Q: What does GGA-PBEsol give for magnesium cadmium zinc telluride (Mg2CdZnTe4) (No. 8)?
A: The average volume per atom is 32.2 Å^3/atom.

Task: estimate the SevenNet-l3i5 (machine-learned potential) result for Rb2CdSnCl6 (R-3).
Answer: average volume per atom 31.4 Å^3/atom

Task: estimate the GGA-PBEsol result for Ir8Cu2Al5Ga (Amm2).
Answer: average volume per atom 13.2 Å^3/atom

Task: estimate the GGA-PBEsol result for Y3PdAg2 (P-3m1).
Answer: average volume per atom 22.2 Å^3/atom

Q: What does GGA-PBEsol give for Zr3ON (No. 161)?
A: The average volume per atom is 14.1 Å^3/atom.

Q: What does r²SCAN give for ZrTaW2C4 (P-1)?
A: The average volume per atom is 11.2 Å^3/atom.

Task: estimate the r²SCAN result for lanthanum gold silicide (La2AuSi2) (No. 12).
Answer: average volume per atom 24.2 Å^3/atom

Q: What does PET-MAD-S 1.6 (machine-learned potential) give for LuPdSi (Fdd2)?
A: The average volume per atom is 18.9 Å^3/atom.

Task: estimate the PET-OMat-S (machine-learned potential) result for zirconium platinum germanide (ZrPtGe) (No. 62).
Answer: average volume per atom 17.4 Å^3/atom
As measured, it has a volume of 16.91 Å³/atom (295 K, diffraction).

Q: What does MACE-MPA-0 (machine-learned potential) give for Hf2ZrTi3Sn3 intermetallic (No. 38)?
A: The average volume per atom is 20.5 Å^3/atom.

Task: estimate the GGA-PBEsol result for cesium copper bromide (Cs4CuBr3) (No. 65).
Answer: average volume per atom 46.7 Å^3/atom

Q: What does GGA-PBEsol give for indium gallium germanide (In3Ga4Ge2) (No. 189)?
A: The average volume per atom is 20.8 Å^3/atom.

Q: What does SevenNet-l3i5 (machine-learned potential) give for iridium rhodium phosphide (IrRh3P8) (No. 1)?
A: The average volume per atom is 15.4 Å^3/atom.

Q: What does GGA-PBEsol give for ZrPtNiPd3 intermetallic (No. 160)?
A: The average volume per atom is 15.0 Å^3/atom.

Q: What does r²SCAN give for cobalt copper indium antimonide (CoCuInSb) (No. 31)?
A: The average volume per atom is 16.6 Å^3/atom.

Task: estimate the MACE-MPA-0 (machine-learned potential) result for bismuth lanthanum oxide (BiLaO3) (No. 161).
Answer: average volume per atom 17.8 Å^3/atom